| Formula | Symmetry | Case | measured | Theory | Remark | Result |
|---|---|---|---|---|---|---|
| LaN | Fm-3m | at the lattice parameters of LaO | unstrained LaN (Fm-3m): Debye temperature 300 K (calorimetric) | AM05 | - | single-crystal elastic constant C44 61.70 GPa; Hill-averaged Poisson ratio 0.314; longitudinal wave velocity of the polycrystalline aggregate 5.927 km/s; shear sound speed (polycrystalline) 3.088 km/s; Debye temperature (elastic) 403.8 K |
| Li | Fm-3m | - | Li (bcc, Im-3m): Poisson's ratio 0.36 (298 K) | optB88-vdW | - | single-crystal elastic constant C44 13.42 GPa; Hill-averaged Poisson ratio 0.324 |
| GaAs | P6_3mc | at the lattice parameters of InAs | unstrained GaAs (F-43m): longitudinal speed of sound 5.15 km/s (acoustic velocity for backward Brillouin scattering), transverse speed of sound 3.35 km/s (single crystal, 300 K, piezoelectrically active shear mode), Debye temperature 350 K; unstrained GaAs (sphalerite, F-43m): Poisson's ratio 0.29 | RPBE | doubtful | single-crystal elastic constant C44 23.31 GPa; Hill-averaged Poisson ratio -0.008; longitudinal wave velocity of the polycrystalline aggregate 3.568 km/s; shear sound speed (polycrystalline) 2.533 km/s; Debye temperature (elastic) 261.9 K |
| Ti5C2N3 | R-3m | - | Ti5C2N3 (alloy, Fm-3m): Poisson's ratio 0.212 (298 K, sound velocity) | MACE-MPA-0 (machine-learned potential) | - | single-crystal elastic constant C44 207.9 GPa; Hill-averaged Poisson ratio 0.214; longitudinal wave velocity of the polycrystalline aggregate 10.22 km/s; shear sound speed (polycrystalline) 6.164 km/s; Debye temperature (elastic) 948.8 K |
| InScN2 | P3m1 | - | - | PET-OMat-S (machine-learned potential) | - | single-crystal elastic constant C44 48.80 GPa |
| hcp Cu | - | - | - | PET-MAD-S 1.6 (machine-learned potential) | - | single-crystal elastic constant C44 38.26 GPa |
| TaNbC2 | P-6 | - | - | PET-OMAD-S (machine-learned potential) | - | single-crystal elastic constant C44 124.3 GPa |
| GeV2C2Sn | P3m1 | - | - | MACE-MPA-0 (machine-learned potential) | - | single-crystal elastic constant C44 31.77 GPa |